Calculated properties

[LDA] ordered Cd0.5Zn0.5S (P-4m2), +2% uniaxial strain along [110]: wavenumber of the lowest-lying optical phonon at the Brillouin zone centre (negative if imaginary) = 65.09 1/cm, average electronic part of the relative permittivity = 6.370, mean long-wavelength refractive index = 2.524
[r2SCAN] Zr2N2O (Cc): avg. 1NN shell distance (Zr site) = 2.186 angstrom
[PBE] LaPb2TaO6 (C2/m), +3% biaxial strain in the (001) plane, other dimensions held: electron band mass = 0.36 m₀
[PBEsol] In2GaSb3 (I-4m2): V/N = 32.6 Å3/atom
[GW (G0W0 from PBE)] wurtzite AlN (P63mc): computed minimum vertical band gap = 5.640 eV [experiment: band gap 6.23 eV (300 K)]
[PBE] GaN, at 6 GPa: wavenumber of the lowest-lying optical phonon at the Brillouin zone centre (negative if imaginary) = 135.9 1/cm, average electronic part of the relative permittivity = 5.779, mean long-wavelength refractive index = 2.404 [experiment: GaN (P63mc) at ambient pressure: refractive index 2.5 (298 K); GaN (hexagonal, P63mc) at ambient pressure: electronic permittivity 5.35 (298 K)]
[SevenNet-l3i5 (machine-learned potential)] ordered Ga0.5Al1.5O3 (R-3): arithmetic mean of the Voigt and Reuss shear moduli = 108.5 GPa, modulus of elasticity (Hill average) = 270.2 GPa, C11 = 394.7 GPa, C12 = 128.3 GPa, C13 = 64.66 GPa, C33 = 309.8 GPa
[PBE] CuZnS2 (P3m1), +2% biaxial strain in the (0001) plane: V/N = 19.5 Å3/atom
[rev-vdW-DF2] ordered Ta0.75Nb0.25C (Cmmm), -1% uniaxial strain along [010]: density of states within about 0.2 eV of the Fermi energy = 0.324 states/eV per atom, energy difference ΔE with respect to the unstrained lattice = 2.499 meV/atom, uniaxial stress σ (positive in tension) = -7.707 GPa
[LDA] Ga2Cd3SnO8 (Cm): V/N = 12.2 Å3/atom
[PBE] TmCoP2 (P4/nmm): formation energy = -1.01 eV atom⁻¹
[PET-MAD-S 1.6 (machine-learned potential)] Ta3NbO10 (Pm), +1.6% biaxial strain in the (001) plane: V/N = 14.1 Å3/atom
[PBEsol] TiSi2O6 (C222), -1.5% biaxial strain in the (100) plane: V/N = 15.6 Å3/atom
[SevenNet-0 (machine-learned potential)] MnPTe3 (C2/m) (remark: doubtful: it includes the strain energy of another functional's geometry): formation energy = 0.00 eV atom⁻¹
[rev-vdW-DF2] CdAl2SnO6 (P-3m1), +0.75% biaxial strain in the (0001) plane (remark: without LO-TO splitting): top zone-centre optical mode = 834 1/cm
[r²SCAN+rVV10] GeSi3C3Sn (P3m1): V/N = 14.0 Å3/atom
[MS2] WReS4, atomically thin sheet, +1% biaxial strain in its plane: WF = 4.42 eV
[PBE] SnSO4, sheet: VBM depth below vacuum = 7.98 eV
[PBE] WC-type HfS (P-6m2) (remark: doubtful): density of states within about 0.2 eV of the Fermi energy = 0.071 states/eV per atom
[PBE+D3(BJ)] NaMgBO3 (C2/c): computed minimum vertical band gap = 3.646 eV
[PBE] orthorhombic tridymite (SiO2) (C222_1), -1.5% uniaxial strain along [010] (remark: doubtful): hole effective mass mh* harmonically averaged over directions = 2.250 m₀
[PBE+U] Na2V6O15 (Cm): maximum spin magnetic moment on a single atom = 1.020 μB
[MACE-MPA-0 (machine-learned potential)] Zr2PtNiSi2 (P2_1/m) (remark: without LO-TO splitting): top zone-centre optical mode = 352 1/cm
[PBEsol] ReMoO6 (P42_12), -1% biaxial strain in the (100) plane: c = 7.527 angstrom, mass per unit volume = 5.921 g/cm³, mean NN distance = 1.868 angstrom, shortest Re nearest-neighbour distance = 1.834 angstrom, distance from rhenium to the furthest atom in its first coordination sphere = 1.885 angstrom, out-of-plane strain normal to (100) = 0.455 %
[r²SCAN+D4] ordered Cd0.25Zn0.75Se0.5Te0.5 (Pm) (remark: doubtful): hole effective mass mh* harmonically averaged over directions = 0.482 m₀
[LDA] 4H-SiC: V/N = 10.2 Å3/atom [experiment: SiC (R3m): volume 10.33 Å³/atom (diffraction)]
[PBEsol0] YInSc2O6 (R32): computed bandgap energy = 4.46 eV
[PBE+U] Eu2Zn3Ge (Pmc2_1): lattice constant a = 4.604 angstrom, b lattice parameter = 7.897 angstrom, c = 7.599 angstrom
[PBEsol] PdNiZn2 (P4/mmm), +1.6% uniaxial strain along [110]: density of states within about 0.2 eV of the Fermi energy = 0.391 states/eV per atom, average band velocity magnitude at EF = 6.070 10⁵ m/s
[PBEsol] Mn3Al (I4/mmm), +1% biaxial strain in the (001) plane: net magnetization = 0.32 μB/atom
[r2SCAN] Ba2TiSnO6 (Amm2), +1% uniaxial strain along [001]: distance from barium to the furthest atom in its first coordination sphere = 3.025 angstrom, avg. transverse strain εT = -0.172 %
[PBEsol] WTe2, atomically thin sheet: average in-plane Young's modulus of the sheet = 96.45 N/m